DFT results

When Sr2PtGe (space group Amm2) is calculated with PET-OMAD-S (machine-learned potential) (remark: without LO-TO splitting), the ω$_{max}$(Γ) is 217 cm^-1.

When InSn (space group Pm-3m) is calculated with vdW-DF3-opt2 (remark: without LO-TO splitting), the ω$_{max}$(Γ) is 85 cm^-1.

When ScCuSi (space group P6$_3$/mmc) (+1.6% (0001) biaxial strain) is calculated with PET-MAD-S 1.6 (machine-learned potential), the average volume per atom is 16 Å3/atom.

We ran DFT-PBEsol on molybdenum diarsenide (space group C2/m) (uniaxially strained by +4.5% along [001]) and found that its average volume per atom is 17 Å3/atom. When unstrained MoAs2 (C2) is measured, the volume is 16.77 Å³/atom (diffraction).